Computed values

At the PBEsol+SOC level, CrWO3 [R-3c] shows a net magnetization of 0.85 μ_B/atom.
At the PET-OMat-S (machine-learned potential) level, MnGa₂PO₈ [Cmmm] shows a softest optical mode frequency at q = 0 (negative if unstable) of 75.64 1/cm.
At the HSE level, SnSi₄O₉ [C2] (at 4.5 gigapascals) shows an a of 6.986 Å, a b-axis length of 10.95 Å, a c-axis lattice parameter of 4.327 Å, a density ρ of 4.122 g/cc, a nearest-neighbor distance averaged over all atoms of 1.669 Å and a shortest O nearest-neighbour distance of 1.596 Å.
At the r²SCAN level, CaC4O4 [I41/amd] shows an average volume per atom of 13.6 Å³ per atom.
According to MEAM (force field), Mn₃Ni [I4/mmm] has an average volume per atom of 12.1 Å³ per atom.
According to OFR2, Sc₂OsCu [P4/mmm] has a D(E) averaged from about 0.2 eV below to about 0.2 eV above EF of 0.595 states/eV per atom and a mean Fermi speed of 4.459 10⁵ m/s.
According to vdW-DF, Ti₂CrIr₂CuGa₂ [P4̄m2] has a net magnetization of 0.15 μ_B/atom.
According to r2SCAN+D3(BJ)-ATM, C4H9Cl2F3O3PSeSb [P21/c] has an average volume per atom of 14.1 Å³ per atom.
According to GGA-PBEsol, VCu₂ [Cmcm] has a calculated band gap Eg of 0.00 eV.
At the MACE-MPA-0 (machine-learned potential) level, Al₅Zn [Pmma] shows a formation enthalpy of 0.04 eV per atom.
According to r2SCAN+D3(BJ), C16H22S8 [P-1] (remark: doubtful) has a static εr of 4.0.
At the WC level, anatase (titanium dioxide) (-3% equibiaxial strain in (001), other strain components zero) shows an energy relative to the unstrained structure of 37.55 meV atom⁻¹ and an average in-plane normal stress (+ tensile, − compressive) of -18.26 GPa.
At the r²SCAN level, Ru₉Ir [P6̄m2] shows an average volume per atom of 13.6 Å³ per atom.
According to TM, Cu3SbS4 [P-43m] (remark: doubtful: it includes the strain energy of another functional's geometry) has a formation enthalpy of -0.19 eV per atom. In experiments on Cu3SbS4 (I-42m), the formation enthalpy is -248 kJ/mol (powder, 298 K, EMF).
According to MACE-MPA-0 (machine-learned potential), Li2MgC2O6 [R-3] has an elastic stiffness constant C11 of 158.6 GPa, an elastic stiffness constant C12 of 23.58 GPa, an elastic stiffness constant C13 of -16.91 GPa, an elastic stiffness constant C33 of 71.07 GPa and an elastic stiffness constant C44 of -3.48 GPa.
According to r²SCAN, V₂TiWS₈ [Pmm2] has a net magnetization of 0.15 μ_B/atom.